{"formula": "Y2Ru2O7", "sg": "Fd-3m, no. 227", "case": "-3% biaxial strain in the (001) plane", "observed": "unstrained Y2Ru2O7 (cubic pyrochlore, Fd-3m): ordered moment = 1.36 μB (for Ru, neutron powder diffraction)", "xc": "optPBE-vdW", "density of states within about 0.4 eV of the Fermi energy [states/eV per atom]": 0.718, "spin polarisation in the vicinity of the Fermi level [%]": -12.96, "maximum atom-resolved spin moment [Bohr magnetons]": 0.316}
{"formula": "Ta5Ga6", "sg": "Cmmm, no. 65", "xc": "PBEsol", "density of states within about 0.4 eV of the Fermi energy [states/eV per atom]": 0.441}
{"formula": "VW4Ge3", "sg": "I4/mcm, no. 140", "xc": "v2-sregTM", "remark": "doubtful: the average over energy may be far from the value at the Fermi level itself, and can even change the other way", "density of states within about 0.4 eV of the Fermi energy [states/eV per atom]": 0.528}
{"formula": "Pd2AlSn", "sg": "P21/c, no. 14", "case": "-2.4% uniaxial strain along [001], other dimensions held", "xc": "r²SCAN+D3(BJ)-ATM", "remark": "doubtful", "density of states within about 0.4 eV of the Fermi energy [states/eV per atom]": 0.246, "E_strain [meV/atom]": 6.371}
{"formula": "Au2Ni2TeO6", "sg": "C2/m", "case": "on the lattice of Ag2Ni2TeO6", "xc": "HSE06", "density of states within about 0.4 eV of the Fermi energy [states/eV per atom]": 0.135, "spin polarisation in the vicinity of the Fermi level [%]": 28.99, "maximum atom-resolved spin moment [Bohr magnetons]": 1.706}
{"formula": "Y5O7", "sg": "C2/m", "case": "+3% uniaxial strain along [010]", "xc": "r2SCAN", "density of states within about 0.4 eV of the Fermi energy [states/eV per atom]": 0.154, "E_strain [meV/atom]": 9.239, "uniaxial stress (tension positive) [GPa]": 7.142}
{"formula": "Ru4Ag2CuNi5", "sg": "Cm", "case": "Cm order with 33% unlike pairs", "xc": "HSE06", "remark": "doubtful: the run may have ended in a false, metastable or unconverged electronic or spin state", "density of states within about 0.4 eV of the Fermi energy [states/eV per atom]": 0.344, "spin polarisation in the vicinity of the Fermi level [%]": -36.27}
{"formula": "YMn2C2", "sg": "I4/mmm", "case": "spins ferromagnetic", "xc": "PBEsol", "density of states within about 0.4 eV of the Fermi energy [states/eV per atom]": 0.798, "spin polarisation in the vicinity of the Fermi level [%]": -3.79, "maximum atom-resolved spin moment [Bohr magnetons]": 0.593}
{"formula": "CoIn3", "sg": "P42/mnm, no. 136", "case": "+2.25% uniaxial strain along [110]", "xc": "PBEsol", "remark": "doubtful: the average over energy may be far from the value at the Fermi level itself, and can even change the other way", "density of states within about 0.4 eV of the Fermi energy [states/eV per atom]": 0.442}
{"formula": "HfZrC2", "sg": "P-3m1, no. 164", "xc": "PBEsol", "density of states within about 0.4 eV of the Fermi energy [states/eV per atom]": 0.174, "relative energy E_rel (reference: P63/mmc ordering) [meV/atom]": 5.943}
{"formula": "Sc6Bi2SbTe3", "sg": "C2/m, no. 12", "case": "-4.5% biaxial strain in the (001) plane", "xc": "HSE06", "density of states within about 0.4 eV of the Fermi energy [states/eV per atom]": 0.418, "E_strain [meV/atom]": 33.92, "avg. in-plane stress (+ = tension) [GPa]": -4.772}
{"formula": "CoNiCu9Al", "sg": "P3m1, no. 156", "xc": "PBEsol", "density of states within about 0.4 eV of the Fermi energy [states/eV per atom]": 0.606, "spin polarisation in the vicinity of the Fermi level [%]": -33.36, "maximum atom-resolved spin moment [Bohr magnetons]": 1.264}
{"formula": "Y4ZnPdAu2Al8", "sg": "Cm, no. 8", "case": "+3% uniaxial strain along [001], other dimensions held", "xc": "PBEsol", "density of states within about 0.4 eV of the Fermi energy [states/eV per atom]": 0.389, "E_strain [meV/atom]": 8.916, "uniaxial stress (tension positive) [GPa]": 4.886}
{"formula": "Mn16SnGe", "sg": "C2/m, no. 12", "xc": "r2SCAN", "density of states within about 0.4 eV of the Fermi energy [states/eV per atom]": 1.066}
{"formula": "RhSn4", "sg": "P3121", "case": "+1% biaxial strain in the (11-20) plane", "xc": "HSE06", "density of states within about 0.4 eV of the Fermi energy [states/eV per atom]": 0.251, "E_strain [meV/atom]": 2.120, "avg. in-plane stress (+ = tension) [GPa]": 1.464}
{"formula": "Au4Sn2BiSb", "sg": "Fmmm", "xc": "PBEsol", "density of states within about 0.4 eV of the Fermi energy [states/eV per atom]": 0.465}